Formula  Symmetry  Method  Average volume per atom [A^3/atom]  experiment
Li2Ca3N6  P63/mcm  r²SCAN  12.3  -
Li4Cu2Ag3  P-1  r²SCAN  14.6  -
ThSi2-type BaGe2  I41/amd  r²SCAN  28.2  volume 27.93 Å³/atom (diffraction)
Sm2Mn2O7  Fd-3m  r²SCAN  11.5  -
Zr3PtC  Cmcm  r²SCAN  17.7  -
Co2HfAl  Fm-3m  r²SCAN  13.7  -
AlSnBi  I4mm  r2SCAN+rVV10  26.2  -
CuPtF6  P-1  HSE  12.8  -